Calculated properties

DFT-HSE06 predicts that AuLaO2 (R-3m) has a computed band gap of 3.83 eV.
DFT-PBE predicts that Pt2BC2 (I4/mmm) (remark: without LO-TO splitting) has a maximum zone-center phonon frequency (no LO-TO splitting) of 1504 cm⁻¹.
DFT-PBE gives NiHfGe (F-43m) an atomic volume of 16.9 Å³/atom.
rev-vdW-DF2 predicts that ordered PdSe1.5S0.5 (P21) has a computed band gap of 0.00 eV.
DFT-PBEsol gives double perovskite WFeBa2O6 (Fm-3m) a density of states N(E) averaged over approximately EF ± 0.2 eV of 0.214 states/eV per atom and a spin polarization near EF of -100 %.
DFT-PBEsol gives ZnMnO3 (R32) (ε_biax = -1.5% in the (0001) plane) a largest local magnetic moment (spin contribution) of 2.224 Bohr magnetons, a strain energy of 4.729 meV atom⁻¹ and an average of the two in-plane principal stresses (tension taken as positive) of -5.348 GPa.
DFT-PBEsol predicts that VInO4 (I41/amd) has a wavenumber of the lowest-lying optical phonon at the Brillouin zone centre (negative if imaginary) of 34.57 cm⁻¹, an ε∞ (isotropic average) of 4.838, a n_avg (long-wavelength limit, mean over directions) of 2.200 and a refractive index difference ne − no of 0.143.
PBE+D4 gives AlKSTe (Pmm2) (P = 1.5 GPa) an atomic volume of 30.4 Å³/atom.
DFT-PBE gives TaAs (P63/mmc) a ρ_calc of 12.10 g/cm^3, a nearest-neighbor distance averaged over all atoms of 2.636 angstrom, a lattice parameter a of 3.385 angstrom, a cell length c of 7.078 angstrom and a mean bond length between the As site and its 6 nearest neighbours of 2.636 angstrom.
DFT-PBEsol predicts that BaSrTiHfO6 (I-4) (-2% biaxial strain in the (110) plane) has an atomic volume of 12.7 Å³/atom.
DFT (LDA) predicts that a two-dimensional crystal of Sc2Ge2Se5 (under an in-plane biaxial strain of +2%) has a me* of 0.16 m_e.
PBE0 gives K3ClI2 (P-3m1) (ε_biax = -1.2% in the (11-20) plane) a computed minimum direct band gap of 5.540 eV.
PBE+U predicts that NbCo2Fe3O8 (C2) has a lattice parameter a of 10.69 angstrom, a lattice parameter b of 6.050 angstrom, a cell length c of 6.148 angstrom and a β angle of the conventional unit cell of 124.8 degrees.
DFT-PBE predicts that ordered Sc0.8Al0.2N (R-3m) (remark: doubtful: the gap is so narrow that the bands may be inverted) has a mh* (harmonic average over directions) of 0.401 m_e.
DFT-PBEsol predicts that TiSiC2 (R3m) ((0001)-plane biaxial strain: +2%, cell clamped out of plane) has a nearest-neighbor distance averaged over all atoms of 1.949 angstrom, a shortest bond length from Ti to its first coordination sphere of 2.015 angstrom and a longest center-to-vertex distance in the Ti coordination polyhedron of 2.079 angstrom.
When Mg2CaSb2 (P-3m1) is measured, the volume is 28.51 Å³/atom (diffraction). DFT-PBEsol gives Mg2CaSb2 (P-3m1) an atomic volume of 27.9 Å³/atom.